Simulation summary

crystal; space group; case; method; result; experimental value
AgCO2; P21/c; -; r²SCAN+rVV10; volume 11.6 Å³ per atom; volume 12.44 Å³/atom (300 K, diffraction)
tetragonal F4 Ge11 Se20(001) surface; P-4; -; HSE06, as a correction to r²SCAN+rVV10; "ionisation energy by HSE06 7.78 eV; electron affinity by HSE06 5.27 eV"; -
Zr2N2Se; P63/mmc; -; hybrid DFT (HSE06); volume 15.1 Å³ per atom; -
Pb3InTe4; Pm-3m; -; DFT (r2SCAN); bulk modulus 42 GPa; -
Sc5HfTaN8; Immm; (001) surface; DFT (r2SCAN); surface energy 1.27 J/m²; -
K4Cu3NiS5; Pm; -; DFT (r2SCAN); volume 28.4 Å³ per atom; -
rhombohedral Ca4 Hf3 O12 Ti1; R-3; ion: Cu, by: interstitial, directions: 1; r²SCAN (on a learned potential's structures, which DFT didn't relax again where its forces were small, with any size correction from that potential's own relaxations); migration barrier for interstitial Cu along the easiest path 1.98 eV; -
Ba4LaSbSe4; I4/m; (110) surface; r²SCAN+rVV10; surface energy 0.57 J/m²; -